Computed values

C$_4$N$_6$ (Cmce), under an applied pressure of 4 GPa | HSE06+D3(BJ) | calculated band gap 2.77 eV
ZnSiPSb (Cc), (001) biaxial strain, ε = -1.5% | PBEsol | energy relative to the unstrained cell 3.514 meV/atom | mean in-plane stress, positive in tension -1.707 GPa
AgGeNS (C2/c) | WC | mean electron mass 0.31 electron masses
wurtzite beryllium sulfide (P6$_3$mc), (0001) biaxial strain, ε = +2% | r2SCAN | strain normal to the (0001) plane -0.644 %
cesium bromide (P6$_3$/mmc), initial space group P63/mmc | DD-r²SCANH | calculated band gap 6.95 eV [expt.: CsBr (Pm-3m): band gap 7.3 eV]
Rb$_2$Cd$_2$F$_4$BrCl (I4mm), under an applied pressure of 2 GPa | PBE0 | calculated smallest direct gap 5.090 eV
NaIn2BiI6 (R3) | HISS | calculated band gap 2.79 eV
Hf$_2$GaC (R-3m) | HSE06 | density of states within about 0.2 eV of the Fermi level 0.231 states/eV per atom | mean Fermi velocity 7.246 10⁵ m/s
TaNbW$_2$ (P2/m) | HSE06 | volume 16.7 Å³ per atom
BaSrMo$_2$O$_8$ (Pm) | HSE06 (remark: without LO-TO splitting) | top optical phonon 957 cm⁻¹ [expt.: BaSrMo2O8 (alloy, I41/a): highest zone-centre phonon 892 cm⁻¹ (FT-Raman)]
GaVO4 (F-43m) | r²SCAN+D3(BJ) | volume 22.1 Å³ per atom
MgCdHgTe$_3$ (Imm2) | HSE06 | calculated band gap 1.46 eV
Ga$_5$AlN$_2$As$_4$ (P3m1) | PET-OMat-S (machine-learned potential) | volume 19.5 Å³ per atom
CaLaAuZn (F-43m) | SCAN | energy of formation -0.69 eV per atom
V$_2$WTi$_2$ (R-3m) | HSE06 | calculated band gap 0.00 eV
La$_2$RuPd (P4/mmm) | rSCAN | density of states within about 0.2 eV of the Fermi level 0.290 states/eV per atom